## monoclinic BiYS$_3$ (space group P2$_1$/m, monoclinic)
DFT-PBEsol results
remark: doubtful
static dielectric constant: 26.8

## orthorhombic GaZnScMg (space group Pmmm, orthorhombic)
r²SCAN+SOC results
volume: 18.0 Å³/atom

## cubic PdAuYLa (space group F$\bar{4}$3m, cubic)
DFT-PBEsol results
remark: without LO-TO splitting
highest zone-center phonon frequency: 133 cm-1

## orthorhombic TiHf$_2$Sc$_6$Mg$_3$ (space group Cmmm, orthorhombic)
DFT-r2SCAN results
formation energy: -0.02 eV/atom

## h-BN, uniaxial [1$\bar{1}$00] strain of +0.75%
RS-DDH results
calculated smallest direct gap: 6.772 eV
experiment: BN (hexagonal (layered), P63/mmc): smallest direct gap = 6.42 eV (film, 300 K, photocurrent excitation spectroscopy)

## tetragonal BiScO$_2$I$_2$ (space group P4mm, tetragonal), with the lattice vectors of YBiO$_2$I$_2$
SevenNet-l3i5+D3(BJ) (machine-learned potential) results
remark: without LO-TO splitting
highest zone-center phonon frequency: 469 cm-1

## SrTiSi2O7 (space group Cmcm), +1.5% uniaxial strain along [001]
rigid-ion Morse (force field) results
volume: 12.4 Å³/atom

## hexagonal ZnCaSi (space group P6$_3$/mmc, hexagonal)
HSEsol results
density of states within about 0.2 eV of the Fermi level: 0.154 states/eV per atom

## orthorhombic PtRhIrTi (space group Pmmm, orthorhombic), [100] axis strained by +3%, remaining dimensions unchanged
DFT-r2SCAN results
density of states within about 0.2 eV of the Fermi level: 0.503 states/eV per atom
mean Fermi velocity: 5.157 10⁵ m/s
energy relative to the unstrained cell: 16.94 meV/atom
uniaxial stress, positive in tension: 12.12 GPa

## D0a Ni$_3$Nb, uniaxial [010] strain of -2%
DFT-r2SCAN results
density of states within about 0.2 eV of the Fermi level: 0.607 states/eV per atom
energy relative to the unstrained cell: 4.850 meV/atom
uniaxial stress, positive in tension: -6.650 GPa

## hexagonal Sn$_2$Ag$_2$Ni (space group P$\bar{6}$m2, hexagonal)
DFT-PBEsol results
lowest optical phonon at the zone centre (negative if imaginary): 72.78 cm⁻¹

## rhombohedral OsFrF$_6$ (space group R$\bar{3}$, rhombohedral)
DFT-HSE06 results
lowest optical phonon at the zone centre (negative if imaginary): 22.94 cm⁻¹

## trigonal VTiHfN$_3$ (space group P3m1, trigonal)
PET-OMat-S (machine-learned potential) results
volume: 10.1 Å³/atom

## tetragonal Rb$_2$AsOF$_5$ (space group I4mm, tetragonal), (110) biaxial strain, ε = +1%
SevenNet-l3i5 (machine-learned potential) results
energy relative to the unstrained cell: 0.274 meV/atom
mean in-plane stress, positive in tension: 0.229 GPa

## orthorhombic GeSi$_4$C$_5$ (space group Imm2, orthorhombic)
DFT-HSE06 results
volume: 10.6 Å³/atom

## tetragonal PtCaSiGe$_2$ (space group I4mm, tetragonal), (110) biaxial strain, ε = +1.2%
DFT-HSE06 results
lowest optical phonon at the zone centre (negative if imaginary): 103.0 cm⁻¹

## trigonal Al$_2$GaBP$_4$ (space group P3m1, trigonal)
r²SCAN50 results
calculated band gap: 3.81 eV

## monoclinic ScYC (space group P2/m, monoclinic)
HISS+SOC results
volume: 20.3 Å³/atom

## In3GaSe4 (space group R3m), +1.5% biaxial strain in the (0001) plane
HSE06+D3(BJ) results
volume: 27.5 Å³/atom

## tetragonal Mo$_5$W$_2$Ta (space group I4/mmm, tetragonal)
EAM (force field) results
volume: 16.0 Å³/atom

## L11 CuAu
DFT-PBEsol results
phonon-limited resistivity at 300 K: 3.2 μΩ cm
experiment: CuAu (Fm-3m): resistivity = 14 μΩ cm (atomically disordered)

## monoclinic Al$_3$In$_4$P$_6$Sb (space group Cm, monoclinic)
DFT-HSE06 results
calculated band gap: 1.80 eV

## hexagonal GaAlAg$_2$Zr$_2$ (space group P$\bar{6}$m2, hexagonal)
DFT-HSE06 results
remark: doubtful: the cell and its end members may not have kept one structure
energy of mixing from ZrAgAl and ZrAgGa in the P-6m2 structure: 0.176 meV/atom

## GaAl2As3 (space group P3m1), +2.4% biaxial strain in the (11-20) plane, other dimensions held
PET-OMat-S (machine-learned potential) results
energy relative to the unstrained cell: 12.86 meV/atom
mean in-plane stress, positive in tension: 3.462 GPa